Computed values

Task: estimate the GGA-PBE result for a two-dimensional crystal of 6R-tantalum disulphide (1 layer thick).
Answer: workfunction 5.08 eV
Experimentally, TaS2 (P63/mmc) has a work function of 5.6 eV.